HfIrSi5 (P4/mmm) | MS-PBEl (remark: doubtful: it includes the strain energy of another functional's geometry) | formation energy per atom: 0.03 eV/atom
KNaBi2Ti4O12 (Amm2) | PBEsol (remark: doubtful: it relaxed to a cell whose proportions differ from the given one's by over 8%) | formation energy per atom: -2.53 eV/atom
BaSn3O4 (P-62c) | WC | formation energy per atom: -1.78 eV/atom
Cs2SnBrCl3I2 (Aem2) | PBEsol | formation energy per atom: -1.39 eV/atom
MnIr2Sn (Fm-3m) | HSE06 (remark: doubtful: it includes the strain energy of another functional's geometry) | formation energy per atom: -0.45 eV/atom
MgBeHg4S6 (Cm) | PBEsol | formation energy per atom: -0.51 eV/atom
Co2FeSi (Fm-3m) | RPA@PBEsol (remark: doubtful: it includes the strain energy of another functional's geometry) | formation energy per atom: -0.31 eV/atom [measured: formation enthalpy -154 kJ/mol (powder, 298 K, high-temperature direct synthesis calorimetry)]
Mg5PrLu2 (I4/mmm) | PBEsol (remark: doubtful: the run may have ended in a false, metastable or unconverged electronic or spin state) | formation energy per atom: 0.00 eV/atom
CrPt2Al (P4/mmm) | AM05 (remark: doubtful: it includes the strain energy of another functional's geometry) | formation energy per atom: -0.53 eV/atom
CuAlF6 (P3) | r2SCAN | formation energy per atom: -2.70 eV/atom
Ti2CN (C2/m) | PBEsol | formation energy per atom: -1.47 eV/atom
Pb3Zn4Se7 (Cm) | SG4 (remark: doubtful: it includes the strain energy of another functional's geometry) | formation energy per atom: -0.42 eV/atom